Calculated properties

Calculations on NbFe3Ni12 in P4/mmm with r2SCAN meta-GGA yield a G-modulus of 104 GPa and an elastic modulus (E) of 269 GPa. With r2SCAN meta-GGA, we obtain for Ti5Re4Al in R-3m a G-modulus of 79 GPa and an elastic modulus (E) of 211 GPa. With r2SCAN meta-GGA, we obtain for RbNa3Ag8 in P3m1 a G-modulus of 19 GPa and an elastic modulus (E) of 49 GPa. With r2SCAN meta-GGA, we obtain for Er2Fe3Al in R-3m a G-modulus of 59 GPa and an elastic modulus (E) of 145 GPa. Experimentally, SiC (phase not stated) has a shear modulus of 179 GPa (ceramic, 293 K, sintered) and a Young's modulus of 440 GPa (ceramic, highly dense). Calculations on 24R-SiC in R3m with r2SCAN meta-GGA yield a G-modulus of 203 GPa and an elastic modulus (E) of 469 GPa. With r2SCAN+rVV10, we obtain for K2SrMgSb2 in Pmc21 a G-modulus of 16 GPa and an elastic modulus (E) of 40 GPa. Experimentally, HfO2 (P21/c) has a shear modulus of 109.2 GPa (powder, sonic resonance at room temperature). Experimentally, HfO2 (monoclinic, P21/c) has a Young's modulus of 240 GPa (298 K). With r2SCAN meta-GGA, we obtain for HfO2 in Pca21 a G-modulus of 119 GPa and an elastic modulus (E) of 302 GPa. With r2SCAN meta-GGA, we obtain for NiPdSi2 in P21/m a G-modulus of 74 GPa and an elastic modulus (E) of 193 GPa. Calculations on Sc2V3Si4 in P21/c with r2SCAN meta-GGA yield a G-modulus of 110 GPa and an elastic modulus (E) of 261 GPa. Measurements on CeO2 (Fm-3m) find a shear modulus of 82.7 GPa (cubic fluorite, ceramic, ultrasonic shear sound speed and XRD density) and a Young's modulus of 215 GPa (polycrystal, nanoindentation). Calculations on fluorite CeO2 with r2SCAN+U yield a G-modulus of 78 GPa and an elastic modulus (E) of 206 GPa. With r2SCAN meta-GGA, we obtain for Dy2V2O7 in Fd-3m a G-modulus of 97 GPa and an elastic modulus (E) of 254 GPa. Calculations on half-Heusler LiMgBi in F-43m with r2SCAN+rVV10 yield a G-modulus of 26 GPa and an elastic modulus (E) of 62 GPa.